orthorhombic Sr4CdInSi2 (space group Pmm2, No. 25), superlattice, 2/2 stacking by PET-OMAD-S (machine-learned potential) => formation energy from the elements -0.39 eV atom⁻¹
Ti2PSe2, two-dimensional (2D) nanosheet, two monolayers in the same orientation, selenium above selenium by r²SCAN+D3(BJ) => work function Φ 5.44 eV
hcp elemental silver (space group P6_3/mmc, No. 194) by r²SCAN => volume per atom 17.3 Å³ per atom [experimental value: volume = 17.81 Å³/atom (diffraction)]
monoclinic Mg4Y6AlZn (space group P2/m, No. 10), superlattice, 1/1 stacking by SevenNet-l3i5 (machine-learned potential) => volume per atom 25.8 Å³ per atom